According to GGA-PBE, an I-on-Se substitution in a sheet of ordered AlSe$_{0.5}$S$_{0.5}$ (1 out of 9) (remark: doubtful: the moment doesn't fit the electron count, so bands are partly filled on this k-mesh) has a net spin moment of the cell of 0.785 μB and a largest spin moment on one atom of 0.065 μB.

According to r2SCAN+D3(BJ), a sheet of CdCl2 in R-3m (3 layers) has an ionization energy of 8.4 eV.

Measurements on the (110) surface of GaP (F-43m) find a surface energy of 0.94 J/m² ((110) face, fracture energy, fracture experiments). According to GGA-PBE, the zinc-blende gallium(III) phosphide (1 1 0) surface (film thickness 7.8 Å) has a surface energy of 0.7 J/m2.

According to DFT-LDA, an As-on-Se substitution in ordered SnS$_{1.25}$Se$_{0.5}$Te$_{0.25}$ in Cm (1 out of 4) (remark: doubtful) has a net spin moment of the cell of 0.136 μB and a largest spin moment on one atom of 0.049 μB.

According to r²SCAN, a neutral Ga-on-Sc antisite defect in ordered Sc$_{0.5}$Ga$_{0.5}$N in P3m1 (simulation box of 36 atoms) has a mean outward shift of the defect site's first shell of neighbours of -0.110 Å and a largest shift of a host atom of 0.118 Å.

At the PBE+D3(BJ) level, the (010) surface of GeSnO4 in Cmmm (9.8 Å film) shows an ionization energy of 7.0 eV.

In the lab, WS2 (R3m) shows an ionisation energy of 5.74 eV (film, 1 layer). At the rev-vdW-DF2 level, a 2D slab of rhombohedral tungsten disulphide (1-layer) shows an ionization energy of 5.9 eV.

According to r²SCAN, Lu$_3$ScOs$_8$ in P3m1 has a formation energy of -0.4 eV/atom.

According to GGA-PBE, a neutral N monovacancy (site 3 of 4) in ZnIn$_6$GeN$_8$ in P3m1 (simulation box of 32 atoms) has a mean outward shift of the defect site's first shell of neighbours of -0.017 Å and a largest shift of a host atom of 0.247 Å.

Experiment gives FeCoNi (alloy, Fm-3m) a bulk modulus of 177 GPa (from single-crystal sound velocities). According to PET-OMat-S (machine-learned potential), FeCoNi in C2/m has a bulk modulus of 169 GPa.

According to GGA-PBEsol, the (11$\bar{2}$0) face of ZnSnSb$_2$ (zinc tin antimonide) in R3m (film thickness 6.7 Å) has a surface energy of 0.5 J/m2.

According to GGA-PBE, the Sc$_4$O$_3$Se$_2$S (1 0 0) surface in C2 (film thickness 13.2 Å) (remark: doubtful: the cells may differ in a second way, such as a distortion that only some of them made, so their differences needn't come from the stated change) has a mean distance to the nearest neighbour of 2.172 Å, a distance between the film's outermost nuclei of 12.95 Å and a shortest distance between two atoms of 1.935 Å.

At the r²SCAN level, Cs₂NaAlCl₆ in #225 shows a computed widest gap near the Fermi level of 4.975 eV and a computed gap between filled and empty levels of 4.975 eV.

According to DFT-LDA, the chalcopyrite copper aluminum sulfide (1 1 0) surface in I$\bar{4}$2d (film thickness 5.6 Å) (remark: doubtful: it includes the strain energy of another functional's geometry) has a surface energy of 0.7 J/m2.

According to DFT-LDA, GeCSi10 in Cm has a volume of 18 Å³/atom.

At the revPBE level, InGaAlP$_3$ in P3m1 shows a mean electron effective mass of 0.12 m_e.

At the AM05 level, a neutral Hf vacancy (next to 6 N) in Hf4CN3 in Pm-3m (32-atom cell) shows a density of states within about 0.4 eV of the Fermi level of 0.220 states/eV per atom.

According to GGA-PBE, a Nb-on-Ta substitution in Hf$_2$TaWC$_3$ in R3m (1 out of 4) has a density of states within about 0.4 eV of the Fermi level of 0.466 states/eV per atom.

At the HSE06@PBE level, a 2D slab of ZrSn$_2$S$_6$ in C2/m (2 ML) shows an electron affinity of 5.4 eV.

According to PBE+D3(BJ), the B2 cesium bromide (1 1 0) surface (film thickness 15.0 Å) has an electron affinity of 1.1 eV.

At the GGA-PBEsol level, the WSiC$_2$ (11$\bar{2}$0) surface in P6$_3$mc (film thickness 6.2 Å) shows a work function of 4.8 eV.

At the PET-OMAD-S (machine-learned potential) level, the L12 Au$_3$Ag (1 1 1) surface (film thickness 7.0 Å) shows a surface energy of 1.0 J/m2.

According to r2SCAN+rVV10, ordered Sn$_{0.5}$Ge$_{0.25}$Si$_{0.25}$ in P3m1 has a density of states within about 0.4 eV of the Fermi level of 0.220 states/eV per atom.

At the GGA-PBEsol level, ordered In$_{0.75}$Ga$_{0.25}$Te in I$\bar{4}$2m shows a lattice constant a of 8.293 Å, a lattice constant c of 6.880 Å, a density of 6.489 g/cm³, a mean distance to the nearest neighbour of 2.880 Å and a shortest distance between two atoms of 2.671 Å.